DFT results

- ZnSO4 (F-43m): DFT-PBE average volume per atom 20.3 Å3/atom [lab value: ZnSO4 (Pnma): volume 11.55 Å³/atom (diffraction)]
- WS2 (P6_3/mmc): PBE+D3(BJ) a-axis lattice constant 3.154 Å, lattice parameter c 12.13 Å, D_calc 7.881 g/cc, average distance from each atom to its closest neighbor 2.407 Å [lab value: a = 3.164, c = 12.35 Å (hexagonal P63/mmc), density 7.5 g/cm³ (hexagonal, 298 K)]
- Na2Bi2O3Se (Imm2): DFT-PBE D_calc 5.695 g/cc, average distance from each atom to its closest neighbor 2.382 Å, a-axis lattice constant 4.740 Å, length of lattice vector b 4.761 Å, lattice parameter c 15.27 Å, mean O-site bond distance (CN = 6) 2.502 Å
- SnSi2 (Imm2), +3.38% shear strain between [010] and [001]: rev-vdW-DF2 (remark: doubtful: the k-points may have missed a band edge, or a crossing of bands) conduction-band effective mass 0.20 mₑ
- PdSe (P42/m), -1% uniaxial strain along [100]: DFT-PBEsol D(E) averaged from about 0.4 eV below to about 0.4 eV above E_F 0.221 states/eV per atom, strain energy 0.428 meV per atom, σ (uniaxial, tension positive) -0.669 GPa
- hexagonal FeGe (P6/mmm), ferromagnetic configuration: DFT-PBE D(E) averaged from about 0.4 eV below to about 0.4 eV above E_F 0.821 states/eV per atom, DOS spin polarization near E_F -46.70 %, maximum site-projected spin moment 1.431 Bohr magnetons [lab value: FeGe (P6/mmm): ordered moment 1.6 μB (single crystal, for Fe, 4.2 K, single-crystal neutron diffraction)]
- H2CdGeO4 (Pm), -3% biaxial strain parallel to (001): SevenNet-l3i5 (machine-learned potential) average volume per atom 9.0 Å3/atom
- L12 AgPt3 (Pm-3m), -3% uniaxial strain along [001]: DFT-r2SCAN D_calc 18.43 g/cc, average distance from each atom to its closest neighbor 2.786 Å, minimum distance from Ag to its nearest neighbors 2.786 Å, longest Ag bond length in the first coordination shell 2.847 Å, avg. transverse strain ε_T 1.347 %
- Al2GaAs3 (P3m1): DFT-r2SCAN theoretical band-gap energy 1.62 eV
- NbTi3O8 (P2/m), under +1.5% shear between [010] and [001]: GFN1-xTB (tight binding) (remark: doubtful: the cells may differ in a second way, such as a distortion that only some of them made, so their differences needn't come from the stated change) D(E) averaged from about 0.4 eV below to about 0.4 eV above E_F 0.325 states/eV per atom, strain energy -1.517 meV per atom, shear stress 0.694 GPa
- ferroelectric LiNbO3 (R3c), +2.4% uniaxial strain along [0001], other dimensions held: DFT-PBE (remark: doubtful) conduction-band effective mass 1.17 mₑ
- wurtzite CdS (P63mc): DFT-HSE06 theoretical band-gap energy 2.28 eV [lab value: band gap 2.4 eV (bulk)]